Simulation summary

According to PBEsol+DMFT, CaMn2Bi2 intermetallic (P-3m1) (remark: not the ground state) has a maximum long-time d-shell magnetic moment in the paramagnetic phase of 3.856 Bohr magnetons and a largest instantaneous d-shell magnetic moment of 3.943 Bohr magnetons.

According to TM, Ta2Ir5RuAl4 (I4/mmm) (remark: doubtful: it includes the strain energy of another functional's geometry) has an E_form of -0.8 eV atom⁻¹.

According to r²SCAN, γ-MoC (P-6m2) (+1% uniaxial strain along [1-100]) has a V/N of 10 Å3/atom.

At the WC level, LaRhPdSbAs (P4/nmm) shows a density of states within about 0.2 eV of the Fermi energy of 0.455 states/eV per atom.

At the r²SCAN level, CdMg5S5Se (P3m1) shows a bulk modulus B0 of 59 GPa.

According to HSE06+D3, C18H16N2O4 (P-1) ((100) biaxial strain, ε = -3%) has a calculated direct band gap of 3.635 eV and a directionally averaged hole effective mass (harmonic mean) of 3.704 mₑ.

According to PET-OMAD-S (machine-learned potential), ScSbTe (P4/nmm) has a V/N of 25 Å3/atom.

At the PET-OMat-S (machine-learned potential) level, Ti2Sb2TeSe (Imm2) (at 1.5 GPa) shows a V/N of 22 Å3/atom.

At the BLYP level, TaNb2W4Ti (R-3m) (remark: doubtful: it includes the strain energy of another functional's geometry) shows an E_form of 0.0 eV atom⁻¹.

According to GGA-PBEsol, V6MoFe intermetallic (Cmmm) has a density of states within about 0.2 eV of the Fermi energy of 1.065 states/eV per atom and a relative energy vs. the P4/mmm polymorph of -2.23 meV/atom.

As measured, W0.5Mo0.5Se2 (monolayer, P63/mmc) has an optical gap of 1.65 eV (monolayer, 12 K, photoluminescence). At the MN12-L level, ordered W0.5Mo0.5Se2 (Cmm2) shows a calculated electronic band gap of 1.0 eV.

At the r²SCAN level, In3ScO6 (indium scandium oxide) (R-3) (shear strain of +1.8% between the [11-20] and [0001] directions) shows an average electron effective mass of 0.27 mₑ.

Experimentally, Mn2B (phase not stated) has a band gap of 0 eV (a metal, no gap). At the GGA-PBEsol level, Mn2B (dimanganese boride) (Fddd) shows a calculated electronic band gap of 0.0 eV.

At the AM05 level, NaTlO (Pmmn) shows a directionally averaged hole effective mass (harmonic mean) of 0.729 mₑ.

According to r²SCAN, CrB (chromium monoboride) (Cmcm) (shear strain of +3% between the [001] and [100] directions) has a density of states within about 0.2 eV of the Fermi energy of 0.604 states/eV per atom, a Fermi-surface average of vF of 3.610 10⁵ m/s, a strain energy of 6.887 meV/atom and a shearing stress of 8.958 GPa.

According to WC, Rb2SrCdAs2 (rubidium strontium cadmium arsenide) (P-4m2) has a V/N of 32 Å3/atom.

At the mBEEF level, Ti3Fe4Sn intermetallic (P4/mmm) (lattice fixed to that of Ti3Fe4Ga) shows a density of states within about 0.2 eV of the Fermi energy of 0.145 states/eV per atom.

According to MS1, CaYCo2Ga intermetallic (Imm2) has a V/N of 18 Å3/atom.

According to GGA-PBEsol, Sr2Ca2AsBiO (I4mm) ((110) biaxial strain, ε = +1.5%) has a strong optical absorption onset E_onset at 10 μm⁻¹ of 1.859 eV, a R(589 nm) of 36.30 %, a refractive index at a wavelength of 589 nm of 3.787, a refractive index at a wavelength of 193 nm of 1.152 and a k at 193 nm of 1.745.

At the HSE12s+SOC level, CaLi intermetallic (Pm-3m) shows a second-order elastic constant C44 of 11.20 GPa, a ν_VRH of 0.274, a polycrystalline longitudinal sound velocity of 4.814 km/s, a S-wave velocity of the polycrystalline material of 2.688 km/s and an elastic Debye temperature θD of 278.4 K.

At the PET-OMat-S (machine-learned potential) level, InGa5P6 (indium gallium phosphide) (Pmm2) (shear strain of +2.25% between the [100] and [010] directions) shows a strain energy of 1.095 meV/atom and a shearing stress of 0.700 GPa.

According to HSE, MnCr2Co3 (C2/m) (on the lattice of MnPt2Co3) has a calculated electronic band gap of 0.0 eV.

At the HSE level, MgCd2Zn2O5 (P1) (-3% biaxial strain in the (001) plane, other dimensions held) shows a calculated direct band gap of 2.046 eV.

According to GGA-PBEsol, NiCuAl2 (Cmme) has a bulk modulus B0 of 149 GPa.

According to r²SCAN+rVV10, ScPt5As (scandium platinum arsenide) (P4/mmm) has a density of states within about 0.2 eV of the Fermi energy of 0.195 states/eV per atom.

According to vdW-DF3-opt1, C2H5N3O3 (Cc) has a calculated direct band gap of 3.309 eV.

According to GW (G0W0@HSE06), Al3Ga4P6As (R3m) has a calculated electronic band gap of 2.0 eV.

According to GGA-PBEsol, MoTiSe4 (molybdenum titanium selenide) (Cmmm) has an E_form of -0.6 eV atom⁻¹.

At the SevenNet-0 (machine-learned potential) level, Y2Co5P2 (P4/mmm) (+1.5% biaxial strain in the (001) plane) shows a V/N of 14 Å3/atom.

At the GGA-PBEsol level, BePb5S4Te2 (P3m1) shows a calculated direct band gap of 0.925 eV.

At the r²SCAN level, CaK2Se2 (calcium potassium selenide) (P-3m1) ((10-10) biaxial strain, ε = +0.8%) shows a V/N of 32 Å3/atom.

According to MACE-MPA-0 (machine-learned potential), La2Y2PtCu3 intermetallic (Pmm2) (ordered Pmm2 structure with 25% unlike-atom pairs) has a V/N of 24 Å3/atom.